Computed values

Q: What does r2SCAN+rVV10 give for RbGdIn7Ga3Te12 in C2?
A: The calculated band gap is 0.3 eV.

Task: estimate the HSE06 hybrid DFT result for Bi₂Cr₃O₁₂ in C2/c.
Answer: calculated band gap 2.4 eV

Task: estimate the HSE06 hybrid DFT result for Mg₂CdS₃ in C2/m.
Answer: calculated band gap 2.7 eV

Q: What does HSE06 hybrid DFT give for Gd8AuGa7O24 in P-1?
A: The calculated band gap is 2.5 eV.

Q: What does r2SCAN meta-GGA give for Hg2GeSiP4 in I-4?
A: The calculated band gap is 1.0 eV.

Q: What does r2SCAN meta-GGA give for CsCa₃O in Cmcm?
A: The calculated band gap is 0.0 eV.

Task: estimate the HSE06 hybrid DFT result for Sc₂Ti₂O₇ in C2/m.
Answer: calculated band gap 5.5 eV

Q: What does HSE06 hybrid DFT give for Hf₂TaO₅N in P2₁/c?
A: The calculated band gap is 3.6 eV.

Q: What does HSE06 hybrid DFT give for AlTiO₂(AsO₄) in C2?
A: The calculated band gap is 4.7 eV.

Q: What does HSE06 hybrid DFT give for NaLiCuPO4 in P32?
A: The calculated band gap is 4.1 eV.

Q: What does r2SCAN+U+rVV10 give for GeV₂F₁₂ in P2₁?
A: The calculated band gap is 1.6 eV.

Q: What does HSE06 hybrid DFT give for K₂MgHfS₄ in I4̄2m?
A: The calculated band gap is 3.9 eV.

Task: estimate the r2SCAN+rVV10 result for CuSbAs2 in P-4m2.
Answer: calculated band gap 0.0 eV

Task: estimate the HSE06 hybrid DFT result for Cu₃Al₄AsS₆ in R3.
Answer: calculated band gap 3.0 eV

Task: estimate the r2SCAN+rVV10 result for MgZn₃S₄ in P4̄3m.
Answer: calculated band gap 2.9 eV
In the lab, Zn0.75Mg0.25S (alloy, P63mc) shows a band gap of 3.95 eV (film, 300 K, optical transmission).

Task: estimate the r2SCAN meta-GGA result for Fe in Fmmm.
Answer: calculated band gap 0.0 eV
Measurements on Fe (phase not stated) find a band gap of 0 eV (a metal, no gap).

Task: estimate the HSE06 hybrid DFT result for RbAgTe in P1̄.
Answer: calculated band gap 2.0 eV

Task: estimate the r2SCAN+rVV10 result for GaAsO₄ in Imma.
Answer: calculated band gap 2.4 eV

Q: What does r2SCAN meta-GGA give for ScTaCN in P4/nmm?
A: The calculated band gap is 0.0 eV.

Q: What does HSE06+D3 give for Al₂S₃ in Cc?
A: The calculated band gap is 3.9 eV.
When Al2S3 (α, P61) is measured, the band gap is 4.1 eV (300 K).

Task: estimate the HSE06 hybrid DFT result for Cd₂Cr₃IrSe₈ in P4₃32.
Answer: calculated band gap 1.4 eV

Q: What does PBE0 give for Sr₂ZrGeO₆ in I4/m?
A: The calculated band gap is 6.8 eV.

Task: estimate the HSE06 hybrid DFT result for Ba2BiInSe5 in Pnma.
Answer: calculated band gap 2.4 eV
When Ba2BiInSe5 (Cmc21) is measured, the band gap is 1.4 eV.

Q: What does HSE06 hybrid DFT give for chalcopyrite BeSnAs2 in I-42d?
A: The calculated band gap is 1.3 eV.

Q: What does HSE06 hybrid DFT give for CaLaAlSiN₄ in I4̄?
A: The calculated band gap is 4.2 eV.

Q: What does HSE06 hybrid DFT give for KGeTaO₅ in Pna2₁?
A: The calculated band gap is 5.7 eV.

Task: estimate the DD-r2SCANH result for K₂MgTiO₄ in Pca2₁.
Answer: calculated band gap 7.8 eV

Q: What does HSE06 hybrid DFT give for Na2BiNbO6 in R3?
A: The calculated band gap is 2.9 eV.

Q: What does HSE06 hybrid DFT give for Pm₃₁AsN₃₀ in R3̄ (remark: 4f levels left out)?
A: The calculated band gap is 0.5 eV.

Q: What does r2SCAN+rVV10 give for Cs₂CuTaSe₄ in P2/c?
A: The calculated band gap is 2.0 eV.

Task: estimate the HSE06 hybrid DFT result for Li3SbO4 in I-43m.
Answer: calculated band gap 4.5 eV

Task: estimate the HSE06 hybrid DFT result for Ba₂Ge₅Si₃O₁₈ in P6̄.
Answer: calculated band gap 5.3 eV